DFT results

BaCGeO [P3m1] by MACE-MPA-0+D3(BJ) (machine-learned potential) -> mean atomic volume 17.8 Å3/atom
Al2AsP [P-4m2], +1.5% uniaxial strain along [001] by PBE+D3(BJ) -> mean atomic volume 21.6 Å3/atom
CdCr2S4 thiospinel, spins alternating (001) planes by PBE -> mean atomic volume 19.5 Å3/atom; vs measured: CdCr2S4 (Fd-3m): volume 19.05 Å³/atom (diffraction)
ScTaO4 (scandium tantalum oxide) [P21], -0.5% uniaxial strain along [100] by PET-MAD-S 1.6 (machine-learned potential) -> mean atomic volume 10.9 Å3/atom
Na4LiF5 [I4/mmm] by PBE -> mean atomic volume 12.2 Å3/atom
moncheite (PtTe2) by LDA -> mean atomic volume 23.5 Å3/atom; vs measured: volume 24.43 Å³/atom (diffraction)
Cd4SSeTe2 [R3m], +3% biaxial strain in the (0001) plane by PET-OMat-S+D3(BJ) (machine-learned potential) -> mean atomic volume 31.7 Å3/atom
spinel MgGa2O4 [Fd-3m] by GFN1-xTB (tight binding) -> mean atomic volume 11.0 Å3/atom
MgGeSb2 [R-3m] by r²SCAN+D3(BJ) -> mean atomic volume 24.4 Å3/atom
cubic SrF2 [Fm-3m], +1% biaxial strain in the (110) plane by PBE -> mean atomic volume 16.9 Å3/atom; vs measured: unstrained SrF2 (Fm-3m): volume 16.26 Å³/atom (diffraction)
NiAs-type CrSb, -1% uniaxial strain along [11-20] by PET-OMat-S (machine-learned potential) -> mean atomic volume 20.5 Å3/atom; vs measured: unstrained CrSb (P63/mmc): volume 19.88 Å³/atom (diffraction)
Co3PtPd8Ni4 intermetallic [R3m], at 4 GPa by PBEsol -> mean atomic volume 12.8 Å3/atom